When a film, in (010) orientation, of Ca2MnO4 (ca. 14 Å thick, in the ordered crystal's own setting, outermost Ca sites occupied by Mg) is calculated with DFT-r2SCAN, the maximum atom-resolved spin moment is 2.739 Bohr magnetons.
We ran PBEsol+DMFT on a ZrFeSb(11-20) slab [P6_3mc] (film 10.8 angstroms in thickness) and found that its maximum PM-phase persistent d-shell moment is 2.501 Bohr magnetons and its maximum equal-time d-shell moment is 2.690 Bohr magnetons.
When YGaI4 [C2/m] is calculated with DFT-HSE06, the computed direct band gap is 1.864 eV and the reciprocal of the direction-averaged inverse hole effective mass is 0.503 m_e.
We ran DFT-PBEsol on FeRu3Ga4 [P4/mmm] and found that its magnetization M is 0.17 μB/atom.
We ran DFT-HSE06 on Sc substituting for Ta (site 2 of 3) in TiTa5Al2C4 [P-3m1] (1 in 20) and found that its substitutional energy is 0.04 eV.
When GaSe [P-6m2] is calculated with LC-ωPBE, the computed max. energy gap near EF is 6.367 eV and the computed E_gap (HOMO-LUMO) is 6.367 eV. Experimentally, it has a band gap of 2.03 eV (300 K, quoted from Bube 1960).
When substitutional Mn on the Cu site in Ti3Cu2O [P4_132] (1 out of 8) is calculated with DFT-r2SCAN (remark: doubtful: the cells may be in different spin or electronic states, so their differences needn't come from the stated change), the substitutional energy is -0.14 eV.
We ran rev-vdW-DF2 on substitutional Mg on the Zn site in Ca2Zn3Al [P6_3/mmc] (1 out of 18) and found that its average DOS within approximately ±0.4 eV of the Fermi level is 0.424 states/eV per atom.